Computed values

compound, symmetry, case, functional, remark, result, experiment
monoclinic SrAuO2, "C2/m, #12", "temperature: 300, carriers: electrons, doping: 19", AMSET in r²SCAN with spin-orbit coupling, -, "μe (AMSET, 300 K) 21 cm²/Vs; AMSET-predicted Seebeck coefficient α at 300 K for 10¹⁹ cm⁻³ electron doping -291 uV/K; AMSET power factor at 300 K and optimal electron doping 10.8 μW/(cm K²)", -
tetragonal Sr3FeTiO7, "I4mm, #107", -, r²SCAN+U, -, volume per atom 12.7 Å^3/atom, -
orthorhombic perovskite strontium zirconate, "Pnma, #62", -, the Bethe-Salpeter equation (on r²SCAN's bands), -, "BSE binding energy of the lowest singlet exciton 0.617 eV; energy of the lowest singlet exciton relative to the lowest triplet 19.7 meV; f_osc (first bright exciton, optimal polarization) 1.4 per nm³; total oscillator strength of the first bright excitonic transition 0.46 per nm³; energy difference ΔE between the first non-dark singlet state and the lowest singlet state 201 meV; energy offset ΔE of the lowest optically bright exciton from the lowest singlet state 201 meV", -
tetragonal AgGa5Te8, "P-42m, #111", -, "strained cells' levels (r²SCAN, without spin-orbit coupling)", -, hole deformation potential 2.4 eV, -
hexagonal Cs3Cr2Br9, "P63/mmc, #194", -, "Meep, on r²SCAN with the gap of HSE06", -, wire-grid PER at 248 nm 12.7 dB; WGP transmission T (λ = 248 nm) 62 %, -
orthorhombic MgAlCrS4, "Pnma, #62", -, r²SCAN+rVV10, -, volume per atom 19.0 Å^3/atom, -
antifluorite Mg2Ge, Fm-3m, -, Boltzmann equation in r²SCAN, -, fraction of the phonon thermal conductivity carried by interband tunneling at 300 K (r2SCAN BTE) 2.10 %; highest-to-lowest directional ratio of lattice thermal conductivity κl at 300 K obtained by solving the BTE with r2SCAN force constants 1.00; smallest eigenvalue of the κL tensor at 300 K (r2SCAN-BTE) 10.14 W/m-K; average frequency-normalised phonon broadening at 300 K at the r2SCAN level 1.1 %; avg. lattice thermal conductivity (LTC) at 300 K with the r2SCAN meta-GGA 10.14 W/m-K, "thermal conductivity = 6.28 W/(m K) (300 K, measured total)"
Ca3NiSn3, C2/m, -, r²SCAN+rVV10, -, bulk modulus K 53 GPa, -
hexagonal LuPtAl, "P-62m, #189", -, linear response in r²SCAN, -, electron-phonon coupling strength 0.41, -
FeSi-type ZrSb(210), -, -, r2SCAN meta-GGA, -, surface energy per unit area 1.22 J m⁻², -
cubic MnSc2O4, "Fd-3m, #227", -, Boltzmann equation in r²SCAN, -, average frequency-normalised phonon broadening at 300 K at the r2SCAN level 1.4 %, -
orthorhombic Sc3Ni4Ge4, "Immm, #71", -, r2SCAN meta-GGA, -, "ρ(300 K) for 8 nm × 8 nm wire (r2SCAN, SOC-corrected where applicable) 46.0 μΩ-cm; r2SCAN Drude scattering time τ of electrons at 300 K, including any SOC correction 15.3 fs; phonon-limited resistivity at 77 K from the Ziman formula (r2SCAN, including any spin-orbit correction) 6.14 μΩ-cm; plasma frequency (r2SCAN, with any SOC correction) 2.67 eV; temperature coefficient of the phonon-limited resistivity at 300 K (r2SCAN, with any spin-orbit correction) 0.370 % per K; ρ_max/ρ_min over directions (r2SCAN, SOC-corrected where applicable) 2.60", -
cubic Fe2MoAl, "Fm-3m, #225", no spin, r2SCAN meta-GGA, -, volume per atom 12.2 Å^3/atom, -
rhombohedral Fe7Co(02-21), "R-3m, #166", -, r2SCAN meta-GGA, -, surface energy per unit area 2.74 J m⁻², -
AlTe, P63/mmc, -, "AMSET without the carriers' screening of phonons (r²SCAN's bands fitted to HSE06's, with spin-orbit coupling)", -, "AMSET-predicted Seebeck coefficient α at nh = 10¹⁹ cm⁻³ and T = 600 K 294 uV/K; 1/τ_POP (holes, pure crystal, 600 K) 58.5 per ps", -
rhombohedral In3Te2, "R-3m, #166", -, r²SCAN with the coupling to phonons, -, electronic specific heat coefficient γ calculated with r2SCAN 5.49 mJ/(mol K²), -
6H-BaFeO3, P63/mmc, (10-13) surface, r2SCAN meta-GGA, -, surface energy per unit area 1.03 J m⁻², -
trigonal Li2HfN2, "P-3m1, #164", -, r2SCAN meta-GGA, -, formation energy per atom -1.36 eV per atom, -
hexagonal ordered Sr0.5Ca0.5P(10-11), "P-62m, #189", -, r2SCAN meta-GGA, -, surface energy per unit area 0.86 J m⁻², -
GaP (gallium phosphide), -, -, HSE06 hybrid DFT, -, calculated direct gap Eg^dir 2.79 eV; calculated band gap with SOC 2.23 eV, "smallest direct gap = 2.77 eV (298 K, spectroscopic ellipsometry), band gap = 2.24 eV (300 K)"
cubic ErTl, "Pm-3m, #221", -, r2SCAN meta-GGA, 4f moments left out, total magnetic moment per atom 0.00 μB/atom, -
orthorhombic HfTe5 (hafnium pentatelluride), "Cmcm, #63", -, r2SCAN meta-GGA, -, "spectral width of the hyperbolic region 0.00 eV; CIELAB chroma 7; perceptual lightness L* 72; a* (+ red, − green) 1; CIELAB yellow-blue coordinate b* 7; solar absorptance of a flat surface 52 %", -
Sr7W4O19, C2/m, -, BSE on r²SCAN, -, linear dichroism in O K-edge XAS 1.42 Mb; BSE core-exciton binding energy of the first O K-edge peak 0.9 eV, -
MgPt3O6, Cmmm, -, r2SCAN meta-GGA, -, r2SCAN Boltzmann-transport lattice thermal conductivity κl along the best-conducting direction at 300 K 38.53 W/m-K, -
orthorhombic NaGaO2 (sodium gallate), "Pna21, #33", -, a fit to the RPA's screening (on r²SCAN's bands), -, screening wave vector 1.31 Å⁻¹, -
wolframite-type magnesium tungstate, "P2/c, #13", -, "HSE06, on the structure from r²SCANh, of the electrons alone, at long wavelengths", -, refractive index n (HSE06) 1.978; HSE06 birefringence 0.185, "refractive index = 2.167 (at 1064 nm, greatest principal value, prisms)"
GaTaO4, I41md, -, r²SCAN+U, -, formation energy per atom -2.75 eV per atom, -
rhombohedral Ta2Al4C5, "R-3m, #166", -, "r²SCAN, with independent particles", -, film k at 365 nm 1.26; refractive index n of the film at 365 nm 2.69, -
tetragonal Cs2HgGeTe4, "I-42m, #121", -, r²SCAN+rVV10, -, modulus of elasticity in shear 9 GPa; Young's modulus 24 GPa, -
hexagonal Hf2VAl3, "P63/mmc, #194", -, r2SCAN meta-GGA, -, bulk modulus K 128 GPa, -
chalcopyrite zinc germanium phosphide, -, -, HSE06+D3, -, calculated direct gap Eg^dir 1.97 eV; calculated band gap with SOC 1.86 eV; density ρ 4.28 g/cm3; energy above the lowest-energy combination of other phases -50 meV per atom, "smallest direct gap = 2.37 eV (chalcopyrite, 298 K), band gap = 2.2 eV (chalcopyrite, 0 K, direct), density = 4.17 g/cm³ (chalcopyrite)"
Ba2ZnSb2, Ibam, -, HSE06 hybrid DFT, -, formation energy per atom -1.04 eV per atom, -